Within TPSS, VCsBr6 [#216] is found to have a calculated smallest direct gap of 0.477 eV.

Within PBEsol+DMFT, Al4FeCr3 [#123] (remark: not the ground state) is found to have a largest lasting moment of a d shell in the paramagnet of 2.915 μB and a largest instantaneous moment of a d shell of 3.280 μB.

Within optB88-vdW, Sn3Mg4 [#71] (remark: doubtful: it includes the strain energy of another functional's geometry) is found to have a formation energy of -0.12 eV per atom.

Within r2SCANh, C20H16Br2 [#2] (at 4.5 GPa) is found to have a calculated smallest direct gap of 4.007 eV.

Within PBEsol, Ca4Zn2N2BiSb [#123] (sheared by +4.5% between the [001] and [110] axes) is found to have a density of states within about 0.2 eV of the Fermi level of 0.100 states/eV per atom, an energy relative to the unstrained cell of 7.507 meV/atom and a shear stress of 2.687 GPa.

In the lab, unstrained SiO2 (amorphous, fused silica) shows a band gap of 9.0 eV (298 K). Within LDA, coesite (SiO2) (under uniaxial strain of -0.8% in the [001] direction) (remark: doubtful: a label or description may not fit the structure that was computed) is found to have a calculated band gap of 5.62 eV.

Within rVV10, Mo2VPb2Se10 [#164] is found to have a density of 6.771 g/cm³, a mean distance to the nearest neighbour of 2.695 Å, a lattice constant a of 3.586 Å, a lattice constant c of 31.86 Å and a mean distance from the Pb site to its 6 nearest neighbours of 3.070 Å.

Within r2SCANh+SOC, BiGa2Ir4Nb4Sb [#82] (sheared by +6.75% between the [110] and [001] axes) is found to have a calculated band gap of 1.03 eV.

Sn2CdSe3 [#139] was studied in r2SCAN, where its volume equals 26.1 Å³ per atom.

Within r2SCAN+D3(BJ), tetragonal BiOBr ((001) in-plane biaxial strain of -1.5%) is found to have a mean electron effective mass of 0.37 electron masses.

Ge5Se4Te [#139] was studied in PET-OMat-S (machine-learned potential), where its lowest optical phonon at the zone centre (negative if imaginary) equals -108.3 cm⁻¹.

Pd8Y3La3 [#146] was studied in r2SCAN, where its density of states within about 0.4 eV of the Fermi level equals 0.532 states/eV per atom.

Cu3Ni4 [#139] was studied in PBEsol, where its formation energy equals 0.09 eV per atom.

NiVO4 [P2/c] (at 6 GPa) was studied in r2SCAN, where its volume equals 9.0 Å³ per atom.

Measurements on unstrained LaSO (Cmce) find a band gap of 2.56 eV (powder, diffuse reflectance). LaSO [#64] (sheared by +2.4% between the [100] and [001] axes) was studied in GW (G0W0@r2SCAN), where its calculated band gap equals 3.07 eV.

Within mBEEF, AuPtSe2 [#10] is found to have a density of states within about 0.2 eV of the Fermi level of 0.239 states/eV per atom.